ensemble Monte Carlo (on r²SCAN's valleys corrected by HSE06) gives zinc-blende scandium phosphide (bands: hse06, direction: fastest, kelvin: 300, field: 100, length: 50) (remark: still rising where the simulation ends) an electron peak velocity v_peak of 0.70 10⁷ cm/s.
r2SCAN gives GaMg2SbN4 (Pmn21, no. 31) a volume of 12.8 A^3/atom.
In experiments on Th3As4 (I-43d), the band gap is 0.43 eV (experimental value quoted from the Gmelin handbook). r²SCAN+rVV10 predicts that Th3As4 (I-43d) has a calculated direct band gap of 0.61 eV.
r²SCAN+U predicts that MoSr2O4 (Immm, no. 71) has an E_f of -2.76 eV/atom.
HSE06 gives AgTlTe (Pnma, no. 62) a calculated bandgap of 1.08 eV.
r2SCAN gives Al6RuMo4B4 (Immm, no. 71) an E_f of -0.54 eV/atom.
r2SCAN gives the (2 1 0) Nb2TaB2 surface (P4/mbm, no. 127) an E_surf of 3.45 J m-2.
r2SCAN predicts that Ir3Si2 (R-3c, no. 167) has a G-modulus of 93 GPa and a Young's modulus of elasticity of 246 GPa.